compound; space group; case; theory; remark; result; expt.
tetragonal LaC2; I4/mmm; -; PBEsol; -; "average DOS within approximately ±0.2 eV of the Fermi level 0.331 states/eV per atom; average electron speed at the Fermi level 7.471 10⁵ m/s"; -
Mo₃TiN₄; P2/m; +0.8% biaxial strain parallel to (001); r²SCAN; -; "length of lattice vector a 4.973 Å; cell length b 2.880 Å; c-axis lattice parameter 5.600 Å; D_calc 8.113 g/cm3; mean nearest-neighbor separation 2.156 Å; minimum first-shell coordination distance d_min of Mo 2.159 Å"; -
La₃Si₂N₃O₄; Immm; -; optB88-vdW; doubtful: it includes the strain energy of another functional's geometry; ΔE_f -2.46 eV/atom; -
Cr₂Hf; P6₃/mmc; -; PET-OMat-S (machine-learned potential); -; cell volume per atom 14.8 Å³ per atom; -
SnCuO₂; P4mm; -; rVV10; -; average electron speed at the Fermi level 3.729 10⁵ m/s; -
TiHgCu₂S₄; I4̄2m; -; PBEsol; -; cell volume per atom 19.7 Å³ per atom; -
CrZr₄C₂N₃; I4/mmm; at the lattice parameters of Zr₄TiC₂N₃; PBEsol; doubtful: two programs disagree under PBEsol; "average DOS within approximately ±0.2 eV of the Fermi level 0.295 states/eV per atom; maximum local spin moment 2.593 μ_B"; -
Lu2CaS4; Fd-3m; -; MACE-MPA-0 (machine-learned potential); without LO-TO splitting; top zone-centre optical mode 325 cm⁻¹; -
SnRuBa₂O₆; Fm3̄m; at a pressure of 6 GPa; r²SCAN; -; "length of lattice vector a 8.070 Å; D_calc 7.462 g/cm3; mean nearest-neighbor separation 2.172 Å; ⟨d⟩ from the Ru site to its 6 NNs 1.996 Å"; -
LaSb₅O₁₂; R3̄m; +1.2% biaxial strain parallel to (0001); CHGNet 0.3.0+D3(BJ) (machine-learned potential); -; cell volume per atom 14.2 Å³ per atom; unstrained LaSb5O12 (R-3m): volume = 13.96 Å³/atom (293 K, diffraction)
VSn2S6; P-3m1; +2% biaxial strain in the (0001) plane, other dimensions held; LDA; -; net magnetization 0.12 μB per atom; -
Ti₂Co; Fm3̄m; -; PBE; -; lowest optical phonon frequency at Γ (imaginary shown as negative) 235.2 cm⁻¹; -
BAl₃Sb₄; Pmm2; -; PBEsol; -; average DOS within approximately ±0.2 eV of the Fermi level 0.271 states/eV per atom; -
SiC; Imm2; -; optB88-vdW; -; calculated band gap 0.00 eV; SiC (α (hexagonal), P63mc): band gap = 3.0 eV
MnAlPb; P4/nmm; -; SevenNet-l3i5 (machine-learned potential); -; ΔE_f 0.06 eV/atom; -
Y₂O₃; R3̄c; +1.5% biaxial strain parallel to (0001); PBEsol; -; "strain-induced change in total energy 6.172 meV atom⁻¹; avg. in-plane stress (+ = tension) 4.573 GPa"; -
Na6Mn2FeO6; C2/c; -; PBE+U; -; net magnetization 0.00 μB per atom; -
GaCuAsBr; I2₁2₁2₁; +2.25% shear deformation between [100] and [010]; PBE; -; calculated band gap 0.00 eV; -
Ta3Fe2Ge; Fd-3m; -; PBE; -; length of lattice vector a 11.25 Å; -
cubic LaAlO3; Pm-3m; +4.5% biaxial strain in the (111) plane, other dimensions held; PBE; without LO-TO splitting; top zone-centre optical mode 553 cm⁻¹; -
HfZrSe4; P21/m; -; PBE; doubtful: it includes the strain energy of another functional's geometry; ΔE_f -1.26 eV/atom; -
Ga₃InSe₃S; P3m1; +0.8% biaxial strain parallel to (0001); PET-MAD-S 1.6+D3(BJ) (machine-learned potential); -; cell volume per atom 25.0 Å³ per atom; -
cubic TaC; -; -; PBEsol; without LO-TO splitting; top zone-centre optical mode 565 cm⁻¹; -
TiFe₂O₄; I4₁/amd; -; r²SCAN; -; maximum local spin moment 3.610 μ_B; TiFe2O4 (phase not stated): ordered moment = 4.2 μB (for Fe, 4.2 K)
CaTi2Ga2; P4/nmm; on the lattice of CaTi2Pb2; SCAN; -; maximum local spin moment 1.299 μ_B; -
AlGaIn₂Se₆; Cm; -; PBEsol; -; ΔE_f -0.51 eV/atom; -
GaCuBTe₄; I4̄; -; PBE; -; cell volume per atom 26.6 Å³ per atom; -
AlGa₃N₄; Cm; ordered, space group Cm, 29% unlike pairs; revPBE+D3(BJ); doubtful: it includes the strain energy of another functional's geometry; ΔE_f -0.68 eV/atom; -
Al8P7As; Cm; +1% biaxial strain in the (010) plane; PBEsol; -; "strain-induced change in total energy 2.117 meV atom⁻¹; avg. in-plane stress (+ = tension) 1.620 GPa"; -
FeSi; Fm3̄m; -; PBEsol; not the ground state; ΔE_f 0.21 eV/atom; FeSi (FeSi type, P213): formation enthalpy = -19.2 kcal/mol
Ru₄GeSi₃; R3; -2% biaxial strain parallel to (0001); PET-OMAD-S (machine-learned potential); -; lowest optical phonon frequency at Γ (imaginary shown as negative) 128.6 cm⁻¹; -
PtSTe; Cm; +1.5% strain applied along the [010] axis; PBEsol; -; "length of lattice vector a 10.31 Å; cell length b 7.695 Å; c-axis lattice parameter 8.242 Å; D_calc 9.085 g/cm3; mean nearest-neighbor separation 2.493 Å; minimum first-shell coordination distance d_min of Te 2.629 Å"; -